{"formula": "B3 beryllium sulfide", "case": "-2% biaxial strain in the (110) plane", "xc": "DSH", "calculated smallest direct gap [eV]": 7.174}
{"formula": "rhombohedral potassium niobate", "xc": "DD-PBE0", "calculated smallest direct gap [eV]": 4.797}
{"formula": "Sc-Ru-Tl compound Sc3Ru2Tl", "sg": "P4/mmm", "xc": "HSE06 hybrid DFT", "calculated band gap [eV]": 0.0}
{"formula": "Hf-Nb-Ru-Zn compound HfNbRuZn", "sg": "I4/mmm", "xc": "PET-OMAD-S (machine-learned potential)", "volume [Å³ per atom]": 16}
{"formula": "fergusonite lutetium niobate", "sg": "C2/c", "case": "+1% biaxial strain in the (001) plane", "xc": "PET-MAD-S 1.6 (machine-learned potential)", "energy relative to the unstrained cell [meV/atom]": 1.657, "mean in-plane stress, positive in tension [GPa]": 2.166}
{"formula": "Cu3Ag3O2 (copper silver oxide)", "sg": "P1", "xc": "MACE-MPA-0 (machine-learned potential)", "volume [Å³ per atom]": 13}
{"formula": "Ca3Mg2Cu2As4", "sg": "P-3m1", "xc": "PET-OMat-S (machine-learned potential)", "elastic constant C44 [GPa]": 36.95, "Poisson's ratio (Hill average)": 0.216, "longitudinal speed of sound in a polycrystal [km/s]": 5.134, "transverse speed of sound in a polycrystal [km/s]": 3.091, "elastic Debye temperature [K]": 364.9}
{"formula": "V2GeO", "sg": "R3m", "xc": "MACE-MPA-0 (machine-learned potential)", "remark": "doubtful: it relaxed to a cell whose proportions differ from the given one's by over 8%", "bulk modulus [GPa]": 132}
{"formula": "TiP2O6F2", "sg": "P-3m1", "xc": "optB88-vdW", "remark": "doubtful: it includes the strain energy of another functional's geometry", "formation energy [eV per atom]": -2.7}
{"formula": "ScSn3C3N", "sg": "Pm", "xc": "GGA-PBEsol", "bulk modulus [GPa]": 135}
{"formula": "BaSrInGaAl2", "sg": "Imm2", "xc": "r2SCAN meta-GGA", "density [g/cm³]": 4.524, "mean distance to the nearest neighbour [Å]": 2.973, "lattice constant a [Å]": 6.483, "lattice constant b [Å]": 6.520, "lattice constant c [Å]": 16.10, "mean distance from Ga to its 4 nearest neighbours [Å]": 2.733}
{"formula": "ReB2-type RuB2", "sg": "P63/mmc", "case": "+2% uniaxial strain along [0001]", "xc": "r2SCAN meta-GGA", "volume [Å³ per atom]": 9, "expt.": "unstrained RuB2 (Pmmn): volume 8.97 Å³/atom (diffraction)"}